Computed values

DFT-r2SCAN run on tetragonal DyCuSb2 (dysprosium copper antimonide) [P4/nmm] finished: volume = 23 Å³ per atom
r2SCAN+rVV10 run on monoclinic Sr2Fe2O5 (strontium iron oxide) [C2/c] finished: volume = 13 Å³ per atom; vs experiment: Sr2Fe2O5 (Ima2): volume 13.57 Å³/atom (diffraction)
r2SCAN+U run on orthorhombic perovskite NaFeF3 finished: volume = 12 Å³ per atom; vs experiment: NaFeF3 (Cmcm): volume 11.95 Å³/atom (300 K, diffraction)
DFT-r2SCAN run on BHS [Cc] finished: volume = 11 Å³ per atom
DFT-r2SCAN run on tetragonal TaBS4 [I4_1/a] finished: volume = 16 Å³ per atom
r2SCAN+rVV10 run on hexagonal Cs-Li-Pt compound CsLiPt [P6_3/mmc] finished: volume = 28 Å³ per atom
r2SCAN+D4 run on monoclinic Se2Br [Cm] finished: volume = 34 Å³ per atom
DFT-r2SCAN run on Li2RhAs [F-43m] finished: volume = 13 Å³ per atom